First-principles data

HSE06+D3(BJ) gives trigonal Pt₂SSe₅Ta in P3m1, No. 156 (remark: without LO-TO splitting) a maximum zone-center phonon frequency (no LO-TO splitting) of 346 cm-1.
r²SCAN predicts that rhombohedral AlAs₂B in R3m, No. 160 (remark: without LO-TO splitting) has a maximum zone-center phonon frequency (no LO-TO splitting) of 666 cm-1.
Experimentally, Sn (β-Sn, I41/amd) has a highest zone-centre phonon of 126.6 cm⁻¹ (Γ5 mode, zero-pressure value of fit to pressure data, Raman spectroscopy). GFN1-xTB (tight binding) gives lonsdaleite-type Sn (remark: without LO-TO splitting) a maximum zone-center phonon frequency (no LO-TO splitting) of 224 cm-1.
Measurements on InSb (zinc blende, F-43m) find a highest zone-centre phonon of 180 cm⁻¹ (Raman spectroscopy). vdW-DF3-opt1 predicts that tetragonal InSb in P4/nmm, No. 129 (remark: without LO-TO splitting) has a maximum zone-center phonon frequency (no LO-TO splitting) of 143 cm-1.
GGA-PBEsol gives tetragonal Nb₆PdTa in I4/mmm, No. 139 (remark: without LO-TO splitting) a maximum zone-center phonon frequency (no LO-TO splitting) of 237 cm-1.
GGA-PBEsol predicts that Ag2HgGeTe4 in I-4 (+1.5% biaxial strain in the (001) plane) (remark: without LO-TO splitting) has a maximum zone-center phonon frequency (no LO-TO splitting) of 203 cm-1.
PET-OMat-S (machine-learned potential) predicts that orthorhombic HfNbSi in Ima2, No. 46 (remark: without LO-TO splitting) has a maximum zone-center phonon frequency (no LO-TO splitting) of 368 cm-1.
rev-vdW-DF2 gives In3SbTe2 in Immm (remark: without LO-TO splitting) a maximum zone-center phonon frequency (no LO-TO splitting) of 120 cm-1.
GGA-PBEsol predicts that orthorhombic AsBiSb₂Y₄ in Cmmm, No. 65 (-2.4% equibiaxial strain in (001)) (remark: without LO-TO splitting) has a maximum zone-center phonon frequency (no LO-TO splitting) of 211 cm-1.
When SrCO3 (Pnma) is measured, the highest zone-centre phonon is 1546 cm⁻¹ (298 K, Raman spectroscopy). r²SCAN predicts that SrCO3 in R3m (remark: without LO-TO splitting) has a maximum zone-center phonon frequency (no LO-TO splitting) of 1438 cm-1.
HSE gives trigonal CV₂ in P3̄m1, No. 164 ([0001]–[11̄00] shear strain: +3.6%) (remark: without LO-TO splitting) a maximum zone-center phonon frequency (no LO-TO splitting) of 712 cm-1.
r²SCAN gives stannite Cu₂GeS₄Zn (remark: without LO-TO splitting) a maximum zone-center phonon frequency (no LO-TO splitting) of 372 cm-1.
DFT-LDA predicts that α′-Ag₃In ([001]–[110] shear strain: +3.38%) (remark: without LO-TO splitting) has a maximum zone-center phonon frequency (no LO-TO splitting) of 168 cm-1.
GGA-PBEsol gives Zn2SeTe in Pmm2 (remark: without LO-TO splitting) a maximum zone-center phonon frequency (no LO-TO splitting) of 223 cm-1.
GGA-PBEsol gives cubic Cs₂F₆NaRh in Fm3̄m, No. 225 (+4.5% equibiaxial strain in (001)) (remark: without LO-TO splitting) a maximum zone-center phonon frequency (no LO-TO splitting) of 513 cm-1.
GGA-PBEsol gives orthorhombic Hg₂InKSe₄ in I222, No. 23 (remark: without LO-TO splitting) a maximum zone-center phonon frequency (no LO-TO splitting) of 238 cm-1.
r²SCAN gives TiNbGaAl in Pmmm (remark: without LO-TO splitting) a maximum zone-center phonon frequency (no LO-TO splitting) of 333 cm-1.
SevenNet-0+D3(BJ) (machine-learned potential) gives trigonal BTe in P3̄m1, No. 164 (remark: doubtful: it relaxed to a cell whose proportions differ from the given one's by over 8%; without LO-TO splitting) a maximum zone-center phonon frequency (no LO-TO splitting) of 933 cm-1.
PET-OMAD-S (machine-learned potential) gives orthorhombic InLiSc₂ in Cmcm, No. 63 (remark: without LO-TO splitting) a maximum zone-center phonon frequency (no LO-TO splitting) of 356 cm-1.
As measured, unstrained CuO4W (P-1) has a highest zone-centre phonon of 905.9 cm⁻¹ (single crystal, Raman scattering). PET-OMat-S (machine-learned potential) gives monoclinic wolframite-type CuO₄W in P2/c, No. 13 (+3% (010) biaxial strain, out-of-plane dimension fixed) (remark: not the ground state; without LO-TO splitting) a maximum zone-center phonon frequency (no LO-TO splitting) of 845 cm-1.
r²SCAN predicts that Sc2AlN3 in I4/mmm (at 3 GPa) (remark: without LO-TO splitting) has a maximum zone-center phonon frequency (no LO-TO splitting) of 750 cm-1.
GGA-PBEsol gives orthorhombic ordered YP₀.₇₅Sb₀.₂₅ in Cmmm, No. 65 (remark: without LO-TO splitting) a maximum zone-center phonon frequency (no LO-TO splitting) of 297 cm-1.
HSE predicts that cubic Co₃NPt in Pm3̄m, No. 221 (remark: without LO-TO splitting) has a maximum zone-center phonon frequency (no LO-TO splitting) of 618 cm-1.
PET-OMat-S (machine-learned potential) gives monoclinic KLa₂NbO₆ in C2/m, No. 12 (-1.5% equibiaxial strain in (010)) (remark: without LO-TO splitting) a maximum zone-center phonon frequency (no LO-TO splitting) of 775 cm-1.